Calculated properties

Crystal	Symmetry	Case	Functional	Calculated lowest direct bandgap [eV]	experimental value
(010)-oriented beta-TaNO surface	P21/c, no. 14	5.1 Å thick film	HSE06@PBE	1.807	bulk TaNO (P21/c): smallest direct gap = 2.67 eV (powder, optical)
(11-20)-oriented CuPt-ordered In0.5Ga0.5As surface	-	10.4 Å thick film	DFT-HSE06	1.472	bulk In0.5Ga0.5As (alloy, F-43m): band gap = 0.81 eV
HgSe	-	(110)-oriented film, thickness ≈ 9 Å, Te substituted for the outermost Se	DFT (LDA)	0.486	-
(10-10)-oriented alpha-NaS surface	-	11.1 Å thick film	DFT-HSE06	2.252	-
alpha-quartz GeO2	P3121, no. 152	-	optB88-vdW	3.465	band gap = 6.6 eV (hexagonal, quartz type)
(110)-oriented InN surface	F-43m, no. 216	14.3 Å thick film	DFT-HSE06	0.861	bulk InN (zincblende, F-43m): band gap = 0.61 eV (direct)
Hf2CoCuGe2	R3m, no. 160	-	DFT-HSE06	1.542	-
(010)-oriented HfSiO4 surface	Cmmm, no. 65	9.8 Å thick film	DFT-r2SCAN	1.675	-
(110)-oriented chalcopyrite CuTlSe2 surface	-	4.1 Å thick film	HSEsol	0.903	-
(10-10)-oriented lonsdaleite Ge surface	-	10.4 Å thick hydrogen-passivated film	r2SCAN+rVV10	0.944	-
ordered GaTe0.5Se0.5	P63mc, no. 186	-	HSE06@PBE	1.068	GaTe0.5Se0.5 (alloy, monoclinic, C2/m): band gap = 1.8 eV (nanostructure, photoluminescence)
(11-20)-oriented GeSi5 surface	P3m1, no. 156	5.9 Å thick hydrogen-passivated film	PBE0@PBE	2.816	-
rock-salt NaI	-	-	DFT-PBE	3.731	band gap = 5.9 eV
SnGeO4	P21/c	(010) surface, 9.4 Å film	PBE+D3(BJ)	1.498	-
(110)-oriented zinc-blende BP surface	F-43m, no. 216	8.0 Å thick film	DFT-PBEsol	1.087	BP (F-43m): smallest direct gap = 4.25 eV (film, photo- and electroreflectance)
Si2N2O	Cmc21	-	HSE06@PBE	6.390	-
BaNCSCl	P21/m	(010) surface, 9.1 Å film	DFT-PBEsol	4.008	-
In3PAs2	Imm2	(010) surface, 19.0 Å film	DFT-PBEsol	0.587	bulk In3PAs2 (alloy, F-43m): band gap = 0.7 eV (0 K, transmission edge and photoluminescence)
ordered In0.5Ga0.5P0.5As0.5	P3m1, no. 156	-	DFT-r2SCAN	0.290	-
Ge5SiP6	Cm, no. 8	-	PBE+D3(BJ)	0.448	-
ZrSSe	P3m1	sheet, 1 layer	HSE06@PBE	2.313	-
2H-MoTe2	P63/mmc	-	DFT (LDA)	1.004	smallest direct gap = 1.06 eV (spectroscopic ellipsometry)
(001)-oriented Al2Si2O7 surface	C2/c, no. 15	8.8 Å thick film	optB88-vdW	4.891	-
(010)-oriented Cd2ZnSeTe2 surface	Imm2, no. 44	8.8 Å thick film	DFT-r2SCAN	1.551	-